Q: What does MACE-MPA-0+D3(BJ) (machine-learned potential) give for InSbSe3 (Cmc21, no. 36) (uniaxial [100] strain of -1.5%)?
A: The energy relative to the unstrained cell is 1.035 meV/atom and the uniaxial stress, positive in tension is -0.860 GPa.

Task: estimate the r2SCAN result for AgGeNO (Pmc21).
Answer: static dielectric constant 8.1

Q: What does PET-OMAD-S (machine-learned potential) give for bismuth oxyselenide (Bi2O2Se) (I4/mmm, no. 139) (pressurized to 5 GPa)?
A: The volume is 17.3 Å³/atom.
In experiments on Bi2O2Se (I4/mmm) at ambient pressure, the volume is 18.49 Å³/atom (diffraction).

Q: What does HSE06 give for Al3Ga2PAs4 (Imm2, no. 44)?
A: The formation energy is -0.57 eV/atom.

Q: What does HSE06 give for D019 MoRh3 (P63/mmc, no. 194)?
A: The lowest optical phonon at the zone centre (negative if imaginary) is 112.5 cm⁻¹.

Q: What does WC give for NaAgTe (F-43m) (remark: doubtful: it includes the strain energy of another functional's geometry)?
A: The formation energy is -0.42 eV/atom.

Task: estimate the PBEsol result for zinc hafnium oxide (Zn2HfO4) (C2/m, no. 12).
Answer: mean electron effective mass 0.34 m_e

Q: What does HISS give for magnesium aluminum indium oxide (Mg2AlIn3O8) (R-3m, no. 166) (constrained to the Mg2AlGa3O8 lattice)?
A: The calculated smallest direct gap is 5.891 eV.